Calculated properties

| crystal | symmetry | system | observed | method | remark | result |
|---|---|---|---|---|---|---|
| CH4N2Te | P21212 | at 0.5 GPa | - | HSE06+D3 | doubtful | mean electron effective mass 1.42 m_e |
| CdBr2 | - | two-dimensional structure, +1% in-plane uniaxial strain perpendicular to the shortest lattice vector | - | DFT (PBEsol) | - | ionization energy 7.2 eV |
| Cu9Zn2Ge | P4/mmm | - | - | HSE06 hybrid DFT | - | lowest optical phonon at the zone centre (negative if imaginary) 87.22 cm⁻¹ |
| AgZnNbO4 | I-4 | under biaxial strain of +0.75% in the (001) plane | - | HSE06 hybrid DFT | - | calculated smallest direct gap 4.400 eV; energy relative to the unstrained cell 0.131 meV/atom; mean in-plane stress, positive in tension 0.272 GPa |
| Sr2WO4 | I4/mmm | under biaxial strain of +2% in the (100) plane | - | r2SCAN meta-GGA | - | strain normal to the (100) plane -1.736 % |
| MnHg3Se4 | P-43m | under biaxial strain of +1% in the (111) plane | - | DFT (PBEsol) | - | density of states within about 0.2 eV of the Fermi level 0.064 states/eV per atom; spin polarisation near the Fermi level 63.76 %; largest spin moment on one atom 4.151 μB; magnetocrystalline anisotropy (positive for an easy axis) 0.000 meV/atom; magnetocrystalline anisotropy per volume (positive for an easy axis) -0.002 MJ/m³; energy relative to the unstrained cell 1.307 meV/atom |
| Cs2TlBr3 | Immm | - | - | mBEEF | - | volume 46 Å³/atom |
| CoPt3 | Pm-3m | (110)-plane biaxial strain: +2%, cell clamped out of plane | unstrained CoPt3 (Pm-3m): ordered moment = 1.64 μB (for Co, polarized neutron diffraction) | PBEsol+SOC | - | density of states within about 0.2 eV of the Fermi level 1.466 states/eV per atom; largest spin moment on one atom 1.927 μB; largest orbital moment on one atom, in size 0.070 μB |
| Ti2NbMoS8 | Pmm2 | - | - | r2SCAN+rVV10 | doubtful | extinction coefficient at 589 nm 0.688 |
| InScBrI3 | P1 | - | - | r2SCAN+rVV10 | - | mean electron effective mass 2.69 m_e |
| CoRh6Ag | P4/mmm | - | - | HSE06 hybrid DFT | not the ground state | calculated band gap 0.0 eV |
| Co2Pt | P-3m1 | under biaxial strain of +1% in the (0001) plane | - | DFT (PBEsol) | doubtful | magnetocrystalline anisotropy (positive for an easy axis) 0.015 meV/atom; magnetocrystalline anisotropy per volume (positive for an easy axis) 0.187 MJ/m³ |
| Cu2CdGeSe4 | I-4 | in the unit cell of Cu2ZnGeSe4 | unstrained Cu2CdGeSe4 (I-42m): band gap = 1.14 eV (powder, external quantum efficiency edge) | HSE06 hybrid DFT | - | calculated band gap 1.2 eV |
| RhAgCu2 | Pmm2 | - | - | SevenNet-0 (machine-learned potential) | - | bulk modulus 142 GPa |
| RuInO4 | P21/c | - | - | r2SCAN meta-GGA | - | net magnetic moment 0.5 μB/atom |
| FeMn | Pm-3m | - | - | PBEsol+DMFT | - | largest lasting moment of a d shell in the paramagnet 2.629 μB; largest instantaneous moment of a d shell 3.083 μB |
| Ti3TaC3 | Cmcm | - | - | HSE06 hybrid DFT | - | volume 11 Å³/atom |
| PdZnO2 | R-3m | under +1.8% shear between [1-100] and [0001] | - | MACE-MPA-0 (machine-learned potential) | - | energy relative to the unstrained cell 0.326 meV/atom; shear stress 0.474 GPa |
| Sc4BiSe3 | I4/mmm | - | - | AM05 | - | formation energy -1.4 eV/atom |
| MgCdCoAs2O8 | P1 | (001)-plane biaxial strain: +1.6%, cell clamped out of plane | - | r2SCANh | - | net magnetic moment 0.2 μB/atom |
| Be2Mg3Se2Te3 | R3m | - | - | SCAN | doubtful: it includes the strain energy of another functional's geometry | formation energy -0.8 eV/atom |
| VAu2 | Cmcm | +3.6% biaxial strain in the (010) plane | - | r2SCAN meta-GGA | - | net magnetic moment 0.0 μB/atom |
| BaMg2Si2O7 | C2/c | - | - | rigid-ion Morse (force field) | without LO-TO splitting | highest zone-center phonon frequency 952 cm-1 |
| ordered Sc1.5In0.5BN3 | Amm2 | - | - | r2SCAN meta-GGA | - | density of states within about 0.4 eV of the Fermi level 0.081 states/eV per atom |